Calculated properties

AgAu2Sn4 in C2/m; r²SCAN; states at the Fermi level per eV per atom of its element (Ag 4d) 0.060; states at the Fermi level per eV per atom of its element (Au 5d) 0.075; states at the Fermi level per eV per atom of its element (Sn 5s) 0.066; states at the Fermi level per eV per atom of its element (Sn 5p) 0.43
Y2Au4InAl3 in P-4m2; r²SCAN; states at the Fermi level 0.45 per eV per atom
Li2B6O9F2 in Cc; r²SCAN; bulk over shear modulus 2.01; longitudinal sound speed 5.46 km/s; transverse sound speed 2.99 km/s; mean sound speed 3.33 km/s; Debye temperature 456 K; minimum lattice thermal conductivity 1.3 W/(m K)
Dy2Pd2In in P4/mbm, No. 127; r²SCAN; electrons per atom (filled shells, Dy 5d) 2.0; band centre from the Fermi level (filled shells, Dy 5d) -2.48 eV; electrons per atom (filled shells, Pd 4d) 9.3; band centre from the Fermi level (filled shells, Pd 4d) -3.45 eV; electrons per atom (filled shells, In 5s) 1.2; band centre from the Fermi level (filled shells, In 5s) -5.68 eV
alpha′-Eu2SiO4; r2SCAN shifted to the HSE06 gap; refractive index at 589 nm (along a) 2.07; refractive index at 589 nm (along b) 2.04; refractive index at 589 nm (along c) 2.04 [lab value: Eu2SiO4 (P21/c): refractive index = 1.915 (at 589 nm, greatest principal value, 295 K, interference microscopy on immersed wedges); Eu2SiO4 (phase not stated): refractive index = 1.86 (at 589 nm, greatest principal value)]
Ta2VMn3 in P63/mmc, No. 194; r²SCAN; calculated band gap 0.00 eV
EuIrGe3 in I4mm, No. 107; r²SCAN; plasma frequency 3.23 eV; rms Fermi velocity 4.23 ×10⁵ m/s; resistivity times mean free path 21.0 ×10⁻¹⁶ Ω m²; lowest plasma frequency 3.02 eV; highest plasma frequency 3.62 eV; resistivity times mean free path along best axis 16.1 ×10⁻¹⁶ Ω m²
Rb2CuCl4·2H2O in P42/mnm; r2SCAN+U; electrons per atom (filled shells, Rb 4p) 6.0; band centre from the valence band top (filled shells, Rb 4p) -8.78 eV; electrons per atom (filled shells, Cu 3d) 9.2; band centre from the valence band top (filled shells, Cu 3d) -3.44 eV; electrons per atom (filled shells, O 2p) 5.1; band centre from the valence band top (filled shells, O 2p) -4.77 eV